Simulation summary

Th-Au compound Th₃Au₄ (space group R3̄) by r2SCAN -> average volume per atom 24.7 Å^3/atom
LaPS (space group Pnma) by PBE -> average volume per atom 22.9 Å^3/atom
potassium iridium boride KIr₂B₂ (space group I4/mmm) by PBE -> average volume per atom 18.7 Å^3/atom
lithium iron fluoride LiFeF₄ (space group R3̄) by r2SCAN -> average volume per atom 10.8 Å^3/atom
ThUSb2As2 (space group I4mm) by r2SCAN+rVV10 -> average volume per atom 25.7 Å^3/atom
potassium chromium silver antimonide K₄CrAgSb₂ (space group Pmma) by r2SCAN -> average volume per atom 34.6 Å^3/atom
SbP2Se3Cl3 (space group P31m) by r2SCAN+rVV10 -> average volume per atom 29.9 Å^3/atom
silver iridium fluoride AgIrF₆ (space group P4₂/mcm) by r2SCAN -> average volume per atom 13.9 Å^3/atom
lithium calcium telluride Li₂CaTe₂ (space group P3̄m1) by r2SCAN -> average volume per atom 26.8 Å^3/atom
strontium copper antimonide SrCuSb₂ (space group P4/nmm) by r2SCAN -> average volume per atom 26.4 Å^3/atom
Ca3FeRhO6 (space group R-3c) by r2SCAN+U -> average volume per atom 11.8 Å^3/atom [observed: volume 11.94 Å³/atom (diffraction)]
Nd-Co-Ni-Ga compound Nd₃CoNi₂Ga₃ (space group P6̄2m) by PBE -> average volume per atom 19.3 Å^3/atom
chromium tungsten oxide CrWO₄ (space group P1̄) by PBE -> average volume per atom 10.6 Å^3/atom
Zr-Mn-Fe-Ir compound ZrMnFeIr₅ (space group I4mm) by r2SCAN -> average volume per atom 14.5 Å^3/atom
gadolinium osmium beryllium boride GdOs₃BeB (space group P6₃/mmc) by r2SCAN -> average volume per atom 13.9 Å^3/atom
Sc₂Ir₅Si₂B (space group P4/mbm) by r2SCAN -> average volume per atom 14.3 Å^3/atom
yttrium protactinium oxide YPaO₄ (space group P4/mmm) by r2SCAN -> average volume per atom 12.8 Å^3/atom
silver iron gallium sulfide Ag₅Fe₃Ga₂S₁₀ (space group Pm) by r2SCAN -> average volume per atom 21.1 Å^3/atom
Cu2NiO3 (space group C2/c) by r2SCAN -> average volume per atom 9.6 Å^3/atom
Ca2Lu2O5 (space group R3m) by r2SCAN -> average volume per atom 13.8 Å^3/atom
Sb₃AsO₆ (space group P1̄) by r2SCAN -> average volume per atom 17.8 Å^3/atom
LiH₅TeO₆ (space group P1), non-spin-polarized by r2SCAN+rVV10 -> average volume per atom 8.6 Å^3/atom
potassium lanthanum palladium oxide KLaPd₂O₄ (space group P4/mmm) by r2SCAN -> average volume per atom 14.7 Å^3/atom
LiLu2CuSe4 (space group R-3m) by r2SCAN -> average volume per atom 22.3 Å^3/atom